Calculated properties

Formula & Space group & System & Functional & Remark & Result & measured \\
\hline
Ge$_3$Si & P-4m2, tetragonal & - & hybrid DFT (HSE06) & - & calculated band gap E$_g$ 1.0 eV & - \\
L12 ScPd3 & Pm-3m & - & DFT-PBEsol & - & ρ(300 K) 11 μΩ·cm & - \\
CaSn & Cmcm & - & DFT (r2SCAN) & doubtful & avg. Fermi velocity v$_F$ 4.006 10⁵ m/s & - \\
LiLuO$_2$ & I4$_1$/amd, tetragonal & - & HSE06@PBE & - & calculated band gap E$_g$ 6.3 eV & - \\
CaLi & Pm-3m, cubic & - & DFT (r2SCAN) & - & Debye temperature from elastic constants 276.3 K & - \\
AgMgSb & F-43m, cubic & - & DFT-PBEsol & - & maximum phonon frequency at Γ (simulation cell) 196.9 cm-1; Hill-averaged Poisson ratio 0.368; longitudinal sound velocity v$_l$ (polycrystalline) 3.876 km s⁻¹; transverse acoustic velocity v$_T$ in polycrystalline form 1.774 km s⁻¹; Debye temperature from elastic constants 210.6 K & AgMgSb (I-4c2): longitudinal speed of sound = 3.36 km/s, transverse speed of sound = 1.715 km/s \\
BP & P6$_3$/mmc, hexagonal & - & WC & - & formation enthalpy 0.7 eV atom⁻¹ & BP (cubic, F-43m): formation enthalpy = -29 kcal/mol (295 K, from violet phosphorus) \\
Mo$_2$PSb & P-6m2, hexagonal & on the lattice of Mo2AsP & DFT-PBEsol & - & ρ$_{ph}$(300 K) in the ab plane 17.16 μΩ·cm; phonon resistivity ρ$_{ph}$ parallel to c at T = 300 K 9.472 μΩ·cm; λ$_e$-ph 0.321; electron mean free path at 300 K 7.892 nm & - \\